Calculated properties

[HSE06] α-cristobalite GeO2 (P4_12_12): calculated VBM–CBM gap = 5.5 eV [experiment: GeO2 (rutile, P42/mnm): band gap 4.68 eV (10 K, optical absorption)]